tetragonal hafnium germanide (Hf₃Ge₂) (space group P4/mbm, #127), -3% biaxial strain in (110), no Poisson relaxation / r2SCAN / mean density of states in a window of roughly ±0.2 eV centred on E_F: 0.590 states/eV per atom / E(ε) − E(0): 37.08 meV per atom / average of the two in-plane principal stresses (tension taken as positive): -11.36 GPa
germanium-II / LAK / mean density of states in a window of roughly ±0.2 eV centred on E_F: 0.373 states/eV per atom / avg. Fermi velocity v_F: 14.08 10⁵ m/s
tetragonal platinum nickel arsenide (PtNiAs) (space group P4/nmm, #129), with the lattice vectors of RhNiAs / LAK / mean density of states in a window of roughly ±0.2 eV centred on E_F: 0.602 states/eV per atom
1T-lithium titanium disulfide / PBEsol / mean density of states in a window of roughly ±0.2 eV centred on E_F: 0.486 states/eV per atom / avg. Fermi velocity v_F: 3.906 10⁵ m/s
hexagonal Ni₆Ge₂P (space group P6̄2m, #189), -1% equibiaxial strain in (0001) / LDA / mean density of states in a window of roughly ±0.2 eV centred on E_F: 0.224 states/eV per atom / E(ε) − E(0): 1.337 meV per atom / average of the two in-plane principal stresses (tension taken as positive): -1.705 GPa
L10 NiCu (space group P4/mmm, #123), uniaxial [110] strain of +1%, laterally clamped / optB88-vdW (remark: doubtful) / mean density of states in a window of roughly ±0.2 eV centred on E_F: 1.204 states/eV per atom
face-centered cubic copper / LDA / mean density of states in a window of roughly ±0.2 eV centred on E_F: 0.277 states/eV per atom / avg. Fermi velocity v_F: 11.54 10⁵ m/s / modulus of rigidity (Hill average): 71.07 GPa / isotropic Young's modulus in the Voigt–Reuss–Hill (VRH) scheme: 190.7 GPa / C11: 249.5 GPa / C12: 177.1 GPa [observed: shear modulus 48 GPa (fcc), Young's modulus 117 GPa (bulk material), C11 168.4 GPa (single crystal, 300 K, adiabatic), C12 121.4 GPa (single crystal, 300 K)]
tetragonal intermetallic MgLa₂Ni₂ (space group P4/mbm, #127), +2% equibiaxial strain in (001) / PBE (remark: doubtful) / mean density of states in a window of roughly ±0.2 eV centred on E_F: 0.828 states/eV per atom
cubic lithium silver germanide (LiAg₂Ge) (space group Fm3̄m, #225) / SCAN / mean density of states in a window of roughly ±0.2 eV centred on E_F: 0.229 states/eV per atom / avg. Fermi velocity v_F: 11.21 10⁵ m/s
tetragonal intermetallic RuNiCu₃ (space group I4mm, #107), -1.6% equibiaxial strain in (110) / r2SCAN / mean density of states in a window of roughly ±0.2 eV centred on E_F: 0.944 states/eV per atom / E(ε) − E(0): 4.387 meV per atom / average of the two in-plane principal stresses (tension taken as positive): -3.638 GPa
NbCrAlC (space group P63mc) / LDA / mean density of states in a window of roughly ±0.2 eV centred on E_F: 0.565 states/eV per atom
L12 TaCo₃, +1.5% equibiaxial strain in (110) / PBEsol / mean density of states in a window of roughly ±0.2 eV centred on E_F: 1.018 states/eV per atom / avg. Fermi velocity v_F: 2.476 10⁵ m/s / E(ε) − E(0): 8.653 meV per atom / average of the two in-plane principal stresses (tension taken as positive): 7.978 GPa
rhombohedral ordered Sn₀.₆Si₀.₄ (space group R3m, #160) / PBE (remark: doubtful) / mean density of states in a window of roughly ±0.2 eV centred on E_F: 0.126 states/eV per atom
BiBa2NbO6 (space group P4/mmm) / PBEsol / mean density of states in a window of roughly ±0.2 eV centred on E_F: 0.127 states/eV per atom / modulus of rigidity (Hill average): 61.59 GPa / isotropic Young's modulus in the Voigt–Reuss–Hill (VRH) scheme: 157.9 GPa / C11: 251.7 GPa / C12: 71.43 GPa / C13: 51.27 GPa
orthorhombic intermetallic In₃Sn₂ (space group Fmmm, #69), +1.6% equibiaxial strain in (001) / PBE / mean density of states in a window of roughly ±0.2 eV centred on E_F: 0.508 states/eV per atom
hexagonal chromium niobium sulfide (CrNbS₄) (space group P6̄m2, #187), -1% equibiaxial strain in (0001) / revTPSS (remark: doubtful) / mean density of states in a window of roughly ±0.2 eV centred on E_F: 0.441 states/eV per atom